Computed values

Ti [P6/mmm], +1% uniaxial strain along [0001] by TPSS → atomic volume 16.8 A^3/atom; vs experiment: unstrained Ti (P63/mmc): volume 17.66 Å³/atom (diffraction)
Ga2B2P3Sb [R3m], +4.5% biaxial strain in the (0001) plane, other dimensions held by vdW-DF-cx → calculated E_g^dir 0.217 eV
Al2ZnW [I4/mmm] by HSE06 hybrid DFT → mean density of states in a window of roughly ±0.2 eV centred on E_F 0.048 states/eV per atom
Al6ScBAs8 [P3m1] by HISS+SOC → calculated E_g^dir 0.980 eV
ZnV5C2 [Immm] by DFT (PBEsol) → formation enthalpy -0.37 eV atom⁻¹
FeHf2N [R-3m] by DFT (PBEsol) → mean density of states in a window of roughly ±0.2 eV centred on E_F 0.415 states/eV per atom, Fermi-surface average of v_F 3.571 10⁵ m/s, spin polarization near the Fermi level -5.70 %, maximum local spin moment 0.972 μ_B
Zn6RhMn [Fm-3m] by vdW-DF-C09 → net spin moment 0.32 μB per atom
Mg3Al2Se6 [R3] by HSE06 hybrid DFT → bulk modulus B_0 35 GPa
GaLiC4N4 [P-43m] by HSE06 hybrid DFT → lowest optical phonon frequency at Γ (imaginary shown as negative) 59.75 cm^-1
ZnY2Si [P4/mmm] by SevenNet-0 (machine-learned potential) (remark: without LO-TO splitting) → ω_max(Γ) 192 cm^-1
In2CuPdNi2 [P3m1] by DFT (PBEsol) → formation enthalpy -0.17 eV atom⁻¹
Ni7Hg [Fm-3m] by r2SCAN meta-GGA (remark: doubtful) → net spin moment 0.54 μB per atom